First-principles data

With r²SCAN, we obtain for Li2PtSb (F-43m, #216) a room-temperature resistivity of 16.7 uOhm cm.
With HSE, we obtain for CdPbBi2 (I-42d, #122) a DOS within ~0.2 eV of EF of 0.105 states/eV per atom.
Calculations on SrSi2-type BaSi2 ((001) in-plane biaxial strain of +2.4%) with PET-OMat-S (machine-learned potential) yield an average volume per atom of 26.5 Å^3/atom. When unstrained BaSi2 (P-3m1) is measured, the volume is 25.20 Å³/atom (diffraction).
With DFT-LDA, we obtain for InFeF6 (P-1) a net magnetic moment μ of 0.00 μ_B/atom.
Calculations on TaRuCoMg (F-43m, #216) with GGA-PBEsol yield an average volume per atom of 14.1 Å^3/atom.
Calculations on PdFeOTe (P4/nmm, #129) with PBEsol+SOC yield a DOS within ~0.2 eV of EF of 0.800 states/eV per atom, a largest local magnetic moment (spin contribution) of 2.819 μ_B and a largest single-atom μ_orb (magnitude) of 0.032 μ_B.
With DFT-LDA, we obtain for Y2H2SOSe2 (Pm) an average volume per atom of 17.5 Å^3/atom.
With SOGGA11, we obtain for ZrRh2Li (P4/mmm) (remark: without LO-TO splitting) a highest-frequency Γ mode without LO–TO splitting of 517 cm⁻¹.
With PET-MAD-S 1.6 (machine-learned potential), we obtain for Ti8CuRuRh2 (I4/mmm) a bulk modulus of 137 GPa.
Calculations on B7P2Bi3Sb2 (R3m, #160) with r²SCAN yield a theoretical band-gap energy of 0.19 eV.
Calculations on Cs2ZnF4 (I4/mmm) (on the lattice of Fr2ZnF4) with GGA-PBEsol yield a theoretical band-gap energy of 4.43 eV.
Calculations on Cu3TaS3Te (R3m, #160) with AM05 yield an average volume per atom of 21.5 Å^3/atom.
With PBEsol+DMFT, we obtain for L21 TiCo2Al (-1% uniaxial deformation along [110]) a theoretical band-gap energy of 0.00 eV.
With HSE, we obtain for Zr3TaC2N2 (R-3m, #166) ((0001) in-plane biaxial strain of -3%) a DOS within ~0.2 eV of EF of 0.241 states/eV per atom, an energy difference ΔE with respect to the unstrained lattice of 37.89 meV atom⁻¹ and an average in-plane stress (tensile positive) of -17.99 GPa.
With RPA@r²SCAN, we obtain for cubic CsK2Sb a formation energy per atom of -0.54 eV/atom.
Calculations on BaCu2As2 (P4/nmm, #129) (+3.6% [001]/[100] shear strain) with r²SCAN+SOC yield a theoretical band-gap energy of 0.00 eV.
Calculations on Al4NAs3 (Amm2) (+1% biaxial strain in the (001) plane) with r²SCAN yield a maximum first-shell bond length around nitrogen of 2.195 Å and a strain perpendicular to the (001) plane of -1.104 %.
Calculations on HfSi2 (P6_222, #180) with r²SCAN yield an average volume per atom of 16.0 Å^3/atom. As measured, HfSi2 (Cmcm) has a volume of 16.23 Å³/atom (diffraction).
Calculations on ordered ZnSe0.25S0.5Te0.25 (Cm, #8) (+1.2% uniaxial deformation along [100]) with DD-RSH-CAM yield a theoretical band-gap energy of 2.04 eV.
With GGA-PBEsol, we obtain for MoAlO4 (Cmmm, #65) (remark: without LO-TO splitting) a highest-frequency Γ mode without LO–TO splitting of 843 cm⁻¹.
With HSE, we obtain for ordered GaP0.6As0.4 (R3m, #160) (at the lattice parameters of In5P3As2) a theoretical minimum direct energy gap of 0.165 eV. Experimentally, GaP0.6As0.4 (alloy, F-43m) has a smallest direct gap of 2.16 eV (polycrystal, 1e+17 carriers per cm³, 300 K, electroreflectance).
With GGA-PBEsol, we obtain for ordered GaP0.2As0.8 (I-4m2, #119) (at the lattice parameters of In5PAs4) a lowest ω_opt(Γ) (< 0 if imaginary) of 53.75 cm⁻¹.
With MACE-MPA-0 (machine-learned potential), we obtain for Ta3Rh5 (Cmmm, #65) ((001) in-plane biaxial strain of +1.6%) an energy difference ΔE with respect to the unstrained lattice of 6.228 meV atom⁻¹ and an average in-plane stress (tensile positive) of 3.930 GPa.
With SOGGA11, we obtain for Mg3Sc4Rh (P4/mmm, #123) an average volume per atom of 23.1 Å^3/atom.